compound, space group, system, functional, calculated energy band gap [eV], measured
Y2ZrN3, "I4/mmm, #139", -, SCAN, 0.0, -
Li4HfPtO6, "C2, #5", -, r2SCAN meta-GGA, 2.7, -
Nb2Mo3, "R-3m, #166", -, HSE06 hybrid DFT, 0.0, -
cubic rhenium(VI) oxide, -, at 6 GPa, SOGGA, 0.0, "ReO3 (Pm-3m) at ambient pressure: band gap = 0 eV (a metal, no gap)"